DFT results

Crystal; Space group; System; Functional; Remark; Result; lab value
Al1 As2 In2 Sb1; P3m1, No. 156; (0001) in-plane biaxial strain of -1.6%; MACE-MPA-0 (machine-learned potential); -; "ΔE vs. the undeformed cell 4.402 meV/atom; mean biaxial stress (tension positive) -1.512 GPa"; -
Ba1 O6 Sr1 Zr2; Amm2, No. 38; -; AM05; -; m_e* 0.53 mₑ; -
Al2NP; P-6m2; -; HSE06 hybrid DFT; -; calculated band gap 1.18 eV; -
ordered Hf0.5Ti0.5O2; P-4m2, No. 115; -; DFT-LDA; -; V/N 10.0 Å³/atom; -
titanium monosilicide; Cmmm, No. 65; -; DFT (PBE); -; V/N 14.7 Å³/atom; -
C40 chromium disilicide; -; uniaxial ε_[0001] = +2.4%, ε_⊥ = 0; PET-MAD-S 1.6 (machine-learned potential); -; "ΔE vs. the undeformed cell 7.405 meV/atom; uniaxial stress (tension positive) 8.256 GPa"; -
As1 Ga6 P4 Sb1; Cm, No. 8; -; PBE0; -; calculated min. direct gap 1.636 eV; -
Cd2 Mg1 Te4 Zn1; Fmm2, No. 42; -; DFT (PBE); -; "crystal density 5.033 g/cm^3; average distance from each atom to its closest neighbor 2.749 Å"; -
Br1 Mn2 P1; Cm, No. 8; -2% axial strain in the [100] direction; DFT (PBE); -; "longest P–neighbour distance in the first coordination sphere 2.466 Å; average transverse strain 0.525 %"; -
Al1 As3 Ni4; P-3m1, No. 164; P-3m1 chemical order, 12% hetero-pairs; DFT (PBE); doubtful: it includes the strain energy of another functional's geometry; heat of formation -0.30 eV per atom; -
Ag1 Ga1 O6 Ti2; P4/mmm, No. 123; -; MACE-MPA-0 (machine-learned potential); -; heat of formation -1.97 eV per atom; -
Ce1 H6 La1; R-3m, No. 166; (11-20) in-plane biaxial strain of -2.4%; DFT (PBEsol); doubtful; mean density of states in a window of roughly ±0.2 eV centred on E_F 0.894 states/eV per atom; -
NaLi2CuTiSe4; P-42m; at 1 GPa; HSE06 hybrid DFT; -; calculated min. direct gap 2.972 eV; -
Ti2SiGe; C2/m; +1% biaxial strain in the (001) plane; DFT (PBEsol); doubtful; Fermi velocity averaged over the Fermi surface 3.658 10⁵ m/s; -
BiSb5Te6; P3m1; -; PET-OMAD-S+D3(BJ) (machine-learned potential); -; elastic stiffness c44 42.85 GPa; -
Co2 Pd1 Pt1; Cmmm, No. 65; -; r2SCAN meta-GGA; -; magnetic moment per atom 1.21 μB/atom; -
HgZn2Sn; F-43m; at 2 GPa; DFT (PBEsol); doubtful; mean density of states in a window of roughly ±0.2 eV centred on E_F 0.371 states/eV per atom; -
Co1 Ir1 Pt1 Ru1 Si8; Pmm2, No. 25; +2.4% biaxial strain parallel to (001), zero out-of-plane strain; PET-OMat-S (machine-learned potential); -; "ΔE vs. the undeformed cell 18.15 meV/atom; mean biaxial stress (tension positive) 7.619 GPa"; -
silver chromium disulfide; R3m, No. 160; +2% biaxial strain parallel to (0001), zero out-of-plane strain; DFT (PBEsol); -; "largest local magnetic moment (spin contribution) 2.653 μ_B; ΔE vs. the undeformed cell 7.564 meV/atom; mean biaxial stress (tension positive) 3.333 GPa"; unstrained AgCrS2 (R3m): ordered moment = 2.66 μB (for Cr, 1.5 K, neutron powder diffraction)
ordered Sc0.5In0.5N; P4/mmm, No. 123; +1% axial strain in the [001] direction; r2SCAN meta-GGA; -; "ΔE vs. the undeformed cell 0.880 meV/atom; uniaxial stress (tension positive) 2.302 GPa"; -
C4 Nb1 Ta2 Ti1; C2/m, No. 12; -1% axial strain in the [100] direction; PET-MAD-S 1.6 (machine-learned potential); -; "ΔE vs. the undeformed cell 1.104 meV/atom; uniaxial stress (tension positive) -3.230 GPa"; -
ScCl2; Fm-3m; -; rev-vdW-DF2; -; V/N 21.1 Å³/atom; -
Co1 Ni4 Si10; I4/m, No. 87; (001) in-plane biaxial strain of +1%; LAK; -; mean density of states in a window of roughly ±0.4 eV centred on E_F 0.183 states/eV per atom; -
In1 N4 Sc2 Y1; Pmm2, No. 25; -; DFT (PBE); -; directionally averaged hole effective mass (harmonic mean) 0.373 mₑ; -